First-principles data

1. gas-phase dissociative electron attachment e⁻ + YCl2(OEt) → YCl2 + OEt⁻: PBE0-D3(BJ)//ωB97X-D3(BJ) (remark: not checked against measurements) thermodynamic threshold (T = 0 K) 3.37 eV
2. Y-doped m-Hf0.5Zr0.5O2 (P21/c), 6.25 cat% Y, with 1.56% compensating O vacancies, epitaxially strained to the (111) plane of the polar phase at +1% biaxial strain, in its own lowest-energy orientation, single Hf15Zr15Y2O63 SQS: r2SCAN+rVV10 (remark: not checked against measurements; the monoclinic phase is strongly distorted) mean static relative permittivity at constant strain 32.1, static out-of-plane κ at fixed strain, long axis ≈55° and twofold axis ≈55° from the film normal, normal within its acute angle 27.3, ⟨ε∞⟩ 4.66, smallest principal component of the clamped static dielectric tensor 17.8, middle principal static relative permittivity at fixed strain 26.3, highest principal static k value at fixed strain 52.2
3. an adlayer of atomic F on Al/Ir-terminated IrAl(110), 1.02 nm² cell: optB88-vdW//rev-vdW-DF2 (remark: not checked against measurements) E_f per adsorbate at 1.0 nm⁻² (average, referenced to F2(g)) -3.48 eV
4. m-HfO2, aluminum incorporated on the hafnium sublattice (Al_Hf), charge +1, spin 1, about C1 symmetry, nucleus: O with 3 Hf at 2.05 to 2.15 Å, 4.65 Å from the atom with the most spin: DD-PBE0 on HSE06 geometries (remark: a lower, rearranged state exists; the sign means little, as η is near 1) quadrupolar coupling constant χ of oxygen-17 -0.87 MHz
5. LiPt3B [P-62m]: r²SCAN lattice parameter a 9.263 angstrom, unit cell dimension c 2.781 angstrom; vs observed: a = 9.236, c = 2.768 Å (diffraction)
6. elementary step CCN* → CN* + C* on Al-terminated θ-phase CuAl2(001): rev-vdW-DF2 (remark: this method missed its lab check; the surface itself rearranges) reaction barrier measured from the adsorbed reactant 1.97 eV
7. low-density amorphous InGaZnO4 (4.75 g/cm³), In atom (neighbours O at 2.04, 2.06, 2.10 and 2.10 Å; nearest metal Zn at 3.03 Å; 4.46 Å from the defect) at an O vacancy (charge +1; the missing O was bonded to 2 In and 1 Ga; nearest metals In at 1.6 Å, Ga at 1.9 Å, Zn at 2.5 Å, In at 2.8 Å and Ga at 3.0 Å): HSE06 on r2SCAN geometries (remark: a learned potential made the glass; this form is never the stable one in HSE06) spin-up minus spin-down s-electron count in the atomic PAW sphere 0.003 electrons, p-orbital spin population in the atom's PAW sphere 0.003 electrons, spin-up minus spin-down d occupation in the atom's PAW sphere 0.001 electrons
8. bixbyite In2O3 [Ia-3], Cu on In's site, charge 0, spin 1, on the In site with 6 O at a mean 2.18 Å, about S6 symmetry: r2SCAN on HSE06 geometries total net spin on copper atoms 0.96 electrons, total net spin on indium atoms 0.00 electrons, total net spin on oxygen atoms 1.04 electrons
9. gaseous TaCl2(OH)⁺, doublet, cation of: dichloro(hydroxo)tantalum: ωB97X-D3(BJ) zero-point vibrational energy 0.422 eV, lowest harmonic vibrational wavenumber 42 cm^-1, highest harmonic vibrational frequency 3855 cm^-1
10. Mo2N [I41/amd], vacancy-assisted manganese migration, substitutional on the Mo site, paired with V_Mo: RPBE on r2SCAN geometries (remark: the same calculation in r2SCAN missed its lab check; the host's order may not be its lowest; the perfect host can distort, which makes this less sure; the ideal crystal is unstable in this method; may not be converged with the cell's size; a lower path may be missing) Ea for diffusion at constant cv 2.57 eV
11. bimolecular surface reaction of Al(CH3)2 and RhCl3 adsorbates to Al(CH3)2Cl and RhCl2 adsorbates on the (111) face of rhodium: r2SCAN+rVV10//rev-vdW-DF2 (remark: the same calculation in rev-vdW-DF2 missed its lab check; close to its periodic image, so may depend on the cell's size; only an estimate, as no saddle converged; the slab's lower magnetic state isn't used; the top lies below the separated reactants or products) transition-state energy relative to the separately adsorbed reactants -0.01 eV
12. Si atom adsorbed on the Si termination of CuAl2-type Ta2Si(211), most stable rearrangement of the surface atoms found with 1×1 periodicity: r²SCAN (remark: not checked against measurements; this form of the face wouldn't be stable in equilibrium) 300 °C effective formation energy referred to the bulk crystal at stoichiometry -0.19 eV
13. 4-atom palladium nucleus on the clean α-Al2O3(0001) surface, lowest-energy non-flat-lying structure: r2SCAN+rVV10 minimum Pd–Pd distance within the cluster 2.53 angstrom, shortest adsorbate–O(surface) distance 2.18 angstrom, cluster net charge from Bader analysis -0.21 e, Hirshfeld net spin population N↑ − N↓ of the cluster 1.9 μB, adhesion energy from a single-point free-cluster reference at the supported geometry (positive if bound) 3.38 eV
14. wurtzite GaN [P63mc], vacancy of Ga, charge -1, spin 1, about Cs symmetry, nucleus: Ga with 4 N at 1.86 to 1.98 Å, 3.85 Å from the atom with the most spin, mean of 2 alike: DD-PBE0 on HSE06 geometries ⁶⁹Ga nuclear quadrupole coupling eQV_zz/h -27.3 MHz, spin density integrated over the atom's Voronoi cell 0.000 electrons
15. amorphous 4:2:3 indium-gallium-zinc oxide, In atom (bonded to 5 O at 2.06 to 2.52 Å), quenched structure 4, no defects: r²SCAN (remark: such values missed their lab check, which had only other elements; a learned potential made the glass) nuclear quadrupole interaction constant C_Q(¹¹⁵In) -211 MHz, asymmetry parameter η of the electric field gradient tensor 0.60
16. gas-phase dissociation ZnMe(OPh)⁻ → Zn(OPh)⁻ + CH3: ωB97M-V//ωB97X-D3(BJ) (remark: not checked against measurements) reaction energy for dissociation at 0 K 1.22 eV